DFT results

H12CuPbN2O6 (P-1) by DFT-HSE06 → net magnetic moment 0.05 μB per atom
orthorhombic Au2Na4CTe (Amm2) by PBE+D3(BJ) → formation energy -0.05 eV per atom
TaNb5N6 (R32), at 9 GPa by DFT-PBE → density of states within about 0.4 eV of the Fermi level 0.115 states/eV per atom
Ti6CN5 (P2/m), +1.5% uniaxial strain along [010] by DFT-r2SCAN → energy relative to the unstrained cell 2.961 meV/atom, uniaxial stress, positive in tension 6.914 GPa
rhombohedral ordered Ge0.75Si0.25 (R-3m) by PET-MAD-S 1.6 (machine-learned potential) → lowest optical phonon at the zone centre (negative if imaginary) 53.10 cm⁻¹
cubic NaTe2O6 (Fd-3m) by MACE-MPA-0 (machine-learned potential) → shear modulus (Hill average) 49.85 GPa, Young's modulus (Hill average) 124.6 GPa, elastic constant C11 138.1 GPa, elastic constant C12 55.14 GPa, elastic constant C44 56.36 GPa, Poisson's ratio (Hill average) 0.249
cubic Cu3IrN (Pm-3m) by revPBE → formation energy 0.61 eV per atom
trigonal Hf2ZrSSe5 (P3m1), uniaxial strain ε = +1% along [0001] by r2SCAN+rVV10 (remark: without LO-TO splitting) → highest zone-center phonon frequency 303 cm⁻¹
cubic ZnLa (Pm-3m) by DFT-r2SCAN → volume 26.5 Å³ per atom [observed: volume 26.37 Å³/atom (diffraction)]
IrCu (P-6m2) by PET-MAD-S 1.6 (machine-learned potential) → volume 13.2 Å³ per atom
cubic TaBaO3 (Pm-3m), (111)-plane biaxial strain: +1.5% by DFT-PBE → lowest optical phonon at the zone centre (negative if imaginary) 102.9 cm⁻¹
trigonal Mo3Zr3C2N4 (P-3m1) by r2SCAN+D3(BJ)-ATM → density of states within about 0.4 eV of the Fermi level 0.448 states/eV per atom
rhombohedral ordered AlP0.875As0.125 (R3m), (0001)-plane biaxial strain: -1.5% by DFT-PBE → strain normal to the (0001) plane 0.786 %
cubic zinc phosphide (Ia-3), at 10 GPa by DFT-r2SCAN → calculated smallest direct gap 0.469 eV [observed: Zn3P2 (tetragonal, P42/nmc) at ambient pressure: band gap 1.5 eV (direct)]
orthorhombic ZnNb3 (Pmm2) by vdW-DF-cx → density of states within about 0.2 eV of the Fermi level 0.948 states/eV per atom
monoclinic GaFe2Sb (P21), (001)-plane biaxial strain: -0.8% by SevenNet-0 (machine-learned potential) → energy relative to the unstrained cell 0.764 meV/atom, mean in-plane stress, positive in tension -1.069 GPa